Calculations on SnGe2Te2Se [P1, #1] with DFT-PBEsol yield a formation energy per atom of -0.19 eV atom⁻¹.
With HSEsol, we obtain for GeCr2SiSe6 [R3, #146] a net magnetization of 0.60 μB/atom.
With MACE-MPA-0+D3(BJ) (machine-learned potential), we obtain for the neutral Si vacancy (site 2 of 2) in GeSi2N4 [Cc, #9] (28-atom cell, from the pure elements) an E_f of 9.32 eV.
Calculations on the ScTlSe2(11-20) surface [R-3m, #166] (5.8 Å film) with GLLB-SC yield a theoretical band-gap energy of 1.70 eV.
Calculations on a sheet of Mg2SnBr6 [C2/m] (1 layer) with PBEsol+D3 yield a conduction band minimum below the vacuum level of 3.51 eV.
Calculations on the CuSbS2(100) surface [Pmn2_1, #31] (5.8 Å film) with DFT-PBE (remark: doubtful: it includes the strain energy of another functional's geometry) yield a γ_surf of 0.21 J m-2.
With PBE+D3, we obtain for the zinc-blende GaP(110) surface [F-43m, #216] (15.4 Å film) a conduction band minimum below the vacuum level of 4.20 eV. When it is measured, the electron affinity is 3.45 eV (single crystal, (110) face, cleaved surface, approximate preliminary value, photoemission).
Calculations on Tc2Al [I4/mmm] with DFT-PBEsol yield a unit cell dimension a of 2.952 Å and a c lattice constant of 9.471 Å. Experimentally, it has a = 2.977, c = 9.476 Å (MoSi2 type).
With DFT-PBE, we obtain for Ta at the Mo position in 2H-MoSe2 [P6_3/mmc, #194] (under +3.6% of biaxial strain in the (0001) plane, 1 in 8) (remark: doubtful) a total magnetic moment per cell of 0.120 μB and a maximum atom-resolved spin moment of 0.020 μB.
With DFT-PBE, we obtain for AlInGa4N6 [Cm, #8] an average nearest-neighbor distance around In (CN = 4) of 2.158 Å and an average nearest-neighbor distance around Al (CN = 4) of 1.923 Å.
Calculations on the neutral C vacancy (site 1 of 2) in TaC [P6_3mc, #186] (32-atom cell, C-rich) with DFT-PBEsol yield an E_f of 1.29 eV.
With DFT (LDA), we obtain for the FeCoNi(100) surface [C2/m, #12] (5.9 Å film) (remark: doubtful) a net magnetization of 1.26 μB/atom.
With DFT-PBE, we obtain for a neutral interstitial N atom in EuCo2Al9 [P6/mmm, #191] (24-atom cell) a total magnetic moment per cell of 13.59 μB and a maximum atom-resolved spin moment of 6.516 μB.
With AM05, we obtain for Ti3NbB4 [Pm, #6] (under -2.4% of biaxial strain in the (010) plane (on the ordered crystal's own axes)) a DOS within ~0.4 eV of EF of 0.469 states/eV per atom.
Calculations on the ZrTiSi4(110) surface [F222, #22] (6.4 Å film) with DFT-r2SCAN yield a DOS within ~0.2 eV of EF of 0.472 states/eV per atom.
Calculations on a neutral Ga antisite on the In site in InGaSc2N4 [P3m1, #156] (32-atom cell) with DFT-r2SCAN yield an average outward relaxation of the first-neighbor shell around the defect of -0.157 Å and a maximum atomic displacement in the host lattice of 0.161 Å.
With HSE06@PBE, we obtain for Pb2BrI3 [P3m1, #156] a theoretical max. energy gap near EF of 2.837 eV and a theoretical energy gap between occupied and unoccupied states of 2.837 eV.
Calculations on ZnAg3 [P6_3/mmc, #194] with DFT-r2SCAN yield a DOS within ~0.4 eV of EF of 0.263 states/eV per atom.
Calculations on LaPt5 [P6/mmm, #191] with DFT-r2SCAN yield a DOS within ~0.4 eV of EF of 0.589 states/eV per atom.
With DFT-PBEsol, we obtain for As at the Al position in CsCl-type RuAl (1 in 16) an energy of substitution of 0.37 eV.
With SCAN, we obtain for SnGeSe2 [Cmc2_1, #36] a theoretical minimum direct band gap of 0.484 eV.
With DFT-PBE, we obtain for Nb substituting for Mo in a sheet of ZrMo2O8 (25% Nb) (remark: doubtful: the cells may differ in a second way, such as a distortion that only some of them made, so their differences needn't come from the stated change) a theoretical max. energy gap near EF of 2.898 eV and a theoretical energy gap between occupied and unoccupied states of 0.221 eV.
Calculations on the MgZnO2(11-20) surface [R-3m, #166] (7.5 Å film) with r2SCAN+D3(BJ)-ATM yield a valence band maximum below the vacuum level of 4.88 eV.
Calculations on the (11-20) surface of CaGe2 [P-3m1] (18.3 Å film) with LAK yield a theoretical band-gap energy of 0.00 eV.
With optB88-vdW, we obtain for Sn at the As position in zinc-blende BAs (1 in 27) (remark: doubtful: it includes the strain energy of another functional's geometry) an energy of substitution of 2.24 eV.
Calculations on the (10-10) surface of wurtzite CdSe [P63mc] (7.5 Å film) with DFT-PBEsol yield a mean nearest-neighbor separation of 2.564 Å, a separation of the film's two opposite outermost atomic planes of 5.518 Å and a minimum interatomic distance of 2.523 Å.
Calculations on the ZrSiSe(100) surface [P4/nmm, #129] (9.0 Å film) with SCAN yield a work function φ of 4.60 eV.
With DFT-PBEsol, we obtain for the CdZnTe2(11-20) surface [R3m, #160] (4.4 Å film) a γ_surf of 0.24 J m-2.
With DFT-r2SCAN, we obtain for Cu at the Zn position (4-fold site) in Co3Zn2O8 [P6_3mc, #186] (1 in 4) a unit cell dimension a of 5.632 Å, a c lattice constant of 9.230 Å, an average nearest-neighbor distance at the 4-coordinate dopant site of 1.910 Å and a volumetric strain based on volume per atom of -0.506 %.
Calculations on lonsdaleite Si with DFT-PBE yield a cell volume per atom of 20.4 Å³/atom. In the lab, Si (Fd-3m) shows a volume of 20.02 Å³/atom (298 K, diffraction).
With HSE06@PBE, we obtain for a freestanding sheet of Hf3S5Se [Cm, #8] (2 layers) a valence band maximum below the vacuum level of 6.54 eV.
With DFT-PBE, we obtain for In2GaN3 [Cmc2_1, #36] a cell volume per atom of 14.5 Å³/atom.